Computed values

WMoSe4 (P-3m1); PBEsol; calculated maximum gap around the Fermi energy: 0.839 eV; calculated highest occupied to lowest unoccupied eigenvalue gap: 0.839 eV [measured: Mo0.5W0.5Se2 (monolayer, P63/mmc): optical gap 1.57 eV (monolayer, 300 K, photoluminescence)]
SnSi2Ge (Cm); r2SCAN (remark: doubtful: so small a gap may close between the k-points); calculated E_g: 0.07 eV
YSc3In2P5N (C2/m); PBEsol; N(E) within ~0.4 eV of E_F: 0.200 states/eV per atom
InSc3N4 (Pmm2); HSE06+D3(BJ)-ATM; calculated maximum gap around the Fermi energy: 2.390 eV; calculated highest occupied to lowest unoccupied eigenvalue gap: 2.390 eV
2H-tungsten diselenide, Sb atom occupying a W lattice site (SbW), site fraction 1/8; PBE+D3(BJ); largest local spin magnetic moment μ_spin: 0.181 μ_B
Bi2NbVO8 (I-4m2); PBEsol (remark: doubtful); electron effective mass: 2.27 m₀
Na3AsSe3 (P213), I atom occupying a Se lattice site (ISe), site fraction 1/12; mBJ; cell spin magnetic moment: 1 μ_B; largest local spin magnetic moment μ_spin: 0.381 μ_B
tetragonal hafnium oxide(100), film thickness 3.5 Å; r2SCAN; average distance from each atom to its closest neighbor: 1.977 Å; extent of the slab's atomic coordinates along the surface normal: 1.870 Å; shortest interatomic distance d_min: 1.977 Å
Ag4Pb2HfSnSe8 (C2); SevenNet-l3i5 (machine-learned potential); formation enthalpy: -0.44 eV per atom
HfNbC2 (R-3m), (11-20) surface, 6.4 Å film; SevenNet-0 (machine-learned potential); γ_surf: 2.89 J m-2
GaAlAs2 (Cm); PBE; average distance from As to its 4 nearest neighbors: 2.491 Å
YSc4GaN6 (P2/m), Si substituting for N (site 2 of 4), 1 in 12; TPSS (remark: doubtful: it includes the strain energy of another functional's geometry); ΔE_sub: 4.78 eV